Computed values

Formula & Space group & Functional & Remark & Result & experiment \\
\hline
Cs$_{4}$GaI$_{5}$ & No. 79 & PBEsol & doubtful & CBM effective mass 0.73 m0 & - \\
Cu$_{3}$Pt$_{2}$ & No. 166 & MS1 & doubtful: it includes the strain energy of another functional's geometry & formation energy -0.1 eV atom⁻¹ & - \\
orthorhombic barium disilicide & No. 62 & DD-r2SCANH & - & theoretical bandgap energy 1.4 eV & band gap 1.24 eV (diffuse reflectance) \\
ordered In$_{1.5}$Al$_{0.5}$S$_{3}$ & No. 146 & PBEsol & - & average volume per atom 21 Å³ per atom & - \\
NbO$_{8}$Zr$_{3}$ & No. 215 & HSE06 & - & average volume per atom 11 Å³ per atom & - \\
VZrS3Se & Cm & LDA & doubtful: it includes the strain energy of another functional's geometry & formation energy -1.2 eV atom⁻¹ & - \\
Cs$_{2}$KSc$_{3}$Te$_{6}$ & No. 12 & PBEsol & doubtful & ⟨ε$_{∞}$⟩ 8.496; isotropically averaged refractive index n(λ → ∞) 2.915 & - \\
HfRu$_{2}$Sb$_{2}$ & No. 139 & HSE06 & - & theoretical bandgap energy 0.0 eV & - \\